DFT results

MgO (Ibam); B1WC; theoretical widest gap near the Fermi level 4.598 eV; theoretical gap between filled and empty levels 4.598 eV; vs measured: MgO (Fm-3m): band gap = 7.8 eV
(101) U2N2Te surface (I4/mmm), 7.3 Å thick; r2SCAN+SOC; magnetic moment 0.76 μB per atom
V13W3 (Amm2), molybdenum-on-tungsten substitution (Mo_W) (next to 12 V and 2 W), substitution level 1/6; PET-OMat-S (machine-learned potential); substitution energy -0.09 eV
Ba2Sr2Au4AsP3 (C2); HSE06; volume 25.0 Å³ per atom
Bi3Se4 (R-3m), sulfur-on-selenium substitution (S_Se) (6-fold site), substitution level 1/16; r2SCAN+SOC; density of states within about 0.4 eV of the Fermi level 0.323 states/eV per atom
BaIr4Ge6 (I-42m); r2SCAN+rVV10+SOC; volume 18.4 Å³ per atom
MgLaY (I4mm), indium-on-magnesium substitution (In_Mg), substitution level 1/9; HSE06; substitution energy -0.94 eV
FeB-type titanium monoboride, gallium-on-boron substitution (Ga_B), 12.5% Ga doping; HSE06; density of states within about 0.4 eV of the Fermi level 0.333 states/eV per atom
(11-20) InGaAlAs3 surface (P3m1), 4.1 Å thick; GGA-PBEsol; electron affinity 3.71 eV
K2MgSnTe4 (I-42m), strontium-on-potassium substitution (Sr_K), substitution level 1/8; r²SCAN; lattice constant a 8.629 Å; lattice constant c 7.365 Å; mean distance from the doped site to its 10 nearest neighbours 3.637 Å; change in volume per atom -1.851 %
SrPtPoO6 (P312); PET-MAD-S 1.6 (machine-learned potential); bulk modulus 97 GPa
Cu2SnCl6 (R-3); HSE06+D3; volume 24.2 Å³ per atom
InGaSTe (P-3m1); HSE06+D3; theoretical band gap 0.58 eV
Sc2TiZnN (P4/mmm); HSE06; density of states within about 0.4 eV of the Fermi level 0.336 states/eV per atom
Cr2TeO6, slab model of the (001) surface, about 9 Å thick, with selenium in place of the outermost oxygen; HSE06; work function 4.74 eV
Ru2BiO6 (P-31m), (11-20) surface, 10.4 Å film; BLYP; density of states within about 0.2 eV of the Fermi level 0.793 states/eV per atom
SnSi (P2_1); MACE-MPA-0 (machine-learned potential); energy of mixing from Si and Sn in the P43212 structure 137.5 meV/atom
Mg2Ge2PAs3 (C2), tin-on-germanium substitution (Sn_Ge), substitution level 1/8; r²SCAN; lattice constant a 12.51 Å; lattice constant b 5.950 Å; lattice constant c 5.910 Å; mean distance from the doped site to its 4 nearest neighbours 2.575 Å; change in volume per atom 1.510 %
(10-11) α-elemental boron surface (R-3m), 12.0 Å thick; LDA; surface energy 2.73 J/m²
LaSc3Zn4 (P4/mmm), neutral lanthanum self-interstitial (La_i), 32-atom host supercell, chemical potentials taken from the elemental phases; HSE06 (remark: doubtful: it includes the strain energy of another functional's geometry); formation energy 3.97 eV
Zr3Ti3SiAs2 (P-62m), (10-10) surface, 12.0 Å film; TASK; work function 3.19 eV
La3In4Ge (I4/mcm), Sb substituting for Ge, 1 in 4; HSEsol; density of states within about 0.4 eV of the Fermi level 0.484 states/eV per atom
NbSiSe (P4/nmm), neutral vacant niobium site (Va_Nb), simulation box of 48 atoms; r2SCAN+D3(BJ); density of states within about 0.4 eV of the Fermi level 0.352 states/eV per atom
In3Ga2P5 (Imm2); r²SCAN; volume 23.4 Å³ per atom
HfCo5 (F-43m), rhodium-on-cobalt substitution (Rh_Co) (16-fold site), substitution level 1/20; LDA; density of states within about 0.4 eV of the Fermi level 1.360 states/eV per atom; spin polarisation near the Fermi level -65.57 %; net spin moment of the cell 25.9 μB; largest spin moment on one atom 1.671 μB
Al4P3As (Pmm2), germanium-on-aluminum substitution (Ge_Al) (next to 4 P), substitution level 1/16; r²SCAN; lattice constant a 3.919 Å; lattice constant b 7.821 Å; lattice constant c 5.526 Å; mean distance from the doped site to its 4 nearest neighbours 2.430 Å; change in volume per atom 0.309 %
Nb3MoRu2, slab model of the (010) surface, ~13 Å thick ({110} of the parent cubic lattice), outermost Ru replaced by Ir; LDA; work function 4.72 eV
TaNb6Pd (I4/mmm), neutral antisite palladium on the tantalum sublattice (Pd_Ta), 32-atom host supercell, chemical potentials taken from the elemental phases; r²SCAN; formation energy -0.57 eV
TaO2 (tantalum(IV) oxide) (P2_1/c), (010) surface plane, 7.2 Å thick; HSE06; electron affinity 3.53 eV
FeCoSi (Pnma), germanium-on-silicon substitution (Ge_Si), substitution level 1/8; HISS (remark: doubtful: the cells may be in different spin or electronic states, so their differences needn't come from the stated change); density of states within about 0.4 eV of the Fermi level 0.145 states/eV per atom; spin polarisation near the Fermi level 45.45 %; net spin moment of the cell 34 μB; largest spin moment on one atom 3.171 μB
(110) CaBi surface (P4/mmm), 5.2 Å thick; WC; density of states within about 0.2 eV of the Fermi level 1.149 states/eV per atom
(100) Co2Pd2Ni3 surface (Imm2), 3.9 Å thick; r²SCAN; surface energy 2.10 J/m²